Formula & Space group & Functional & Remark & Result & measured \\
\hline
Cs$_{2}$HgI$_{4}$ (cesium tetraiodomercurate) & P2$_{1}$/m & PBE & - & calculated least direct gap 1.99 eV & - \\
PdCoCl$_{4}$ & P2/m & r2SCAN+rVV10 & - & largest atomic moment 2.59 μB; magnetisation 0.00 T; lead of parallel spins over the best other order -2 meV per magnetic atom & - \\
Sr$_{2}$CeO$_{4}$ (distrontium cerate) & I4/mmm & PBE & - & density 5.00 g/cm³; energy above competing phases 161 meV/atom; cohesive energy 5.79 eV/atom & - \\
Hg$_{4}$CaBaP$_{4}$ & I$\bar{4}$m2 & r2SCAN & - & shear modulus 15 GPa; Young's modulus 39 GPa & - \\
RbMgP & P63/mmc & r2SCAN+rVV10 & - & energy of formation -0.64 eV/atom & - \\
RhNi$_{2}$Li$_{3}$O$_{6}$ & C2/m & r2SCAN & the magnetic order is undecided & net moment 0.17 μB/atom & - \\
rock-salt BaTe & Fm-3m & r2SCAN & - & net moment 0.00 μB/atom & - \\
PdRhLiAs & P4/nmm & r2SCAN & - & density 8.92 g/cm³; energy above competing phases 60 meV/atom; cohesive energy 4.04 eV/atom; states at Fermi level 0.25 per eV per atom & - \\
ScLiK$_{2}$Br$_{6}$ & Fm$\bar{3}$m & r2SCAN+rVV10 & - & bulk modulus 24 GPa & - \\
LaCu3Ni4O12 & Im-3 & r2SCAN & - & volume 9.4 Å³/atom & - \\
SnCoKO$_{4}$ & P2/c & r2SCAN+U & - & density 4.71 g/cm³; energy above competing phases 24 meV/atom & - \\
TaNbSi & Pnma & PBE & - & net moment 0.00 μB/atom & - \\
HgBiCsTe$_{3}$ & Cmcm & HSE06 & - & calculated band gap 1.09 eV & - \\
ZrMoP & Pnma & r2SCAN & - & volume 16.1 Å³/atom & - \\
CsBaCO$_{3}$F & P$\bar{6}$m2 & r2SCAN+rVV10 & - & net moment 0.00 μB/atom & - \\
Fe$_{2}$NiF$_{6}$ & C2/m & r2SCAN+U & - & volume 11.6 Å³/atom & - \\
Cu$_{3}$TeS$_{3}$Br & R3m & r2SCAN+rVV10 & - & bulk modulus 62 GPa & - \\
Mn$_{2}$LiNS & P4/mmm & r2SCAN & - & density 4.11 g/cm³; energy above competing phases 168 meV/atom; cohesive energy 3.96 eV/atom & - \\
Tl$_{3}$BSe$_{3}$ & P2$_{1}$/m & r2SCAN & - & calculated band gap 1.31 eV & - \\
NaLi$_{2}$AsO$_{4}$ & Pmn2$_{1}$ & r2SCAN & - & density 3.21 g/cm³; energy above competing phases -9 meV/atom; cohesive energy 4.33 eV/atom & - \\
K2FeAuCl6 & P21/c & r2SCAN+rVV10 & - & energy of formation -1.44 eV/atom & - \\
MnCuKS$_{2}$ & I$\bar{4}$m2 & r2SCAN & - & net moment 0.00 μB/atom & - \\
schreibersite (triiron phosphide) & - & r2SCAN & - & volume 11.4 Å³/atom & - \\
Ni2MnIn & Fm-3m & PBE & - & energy of formation -0.07 eV/atom & formation enthalpy -97.99 kJ/mol (298 K, direct reaction calorimetry) \\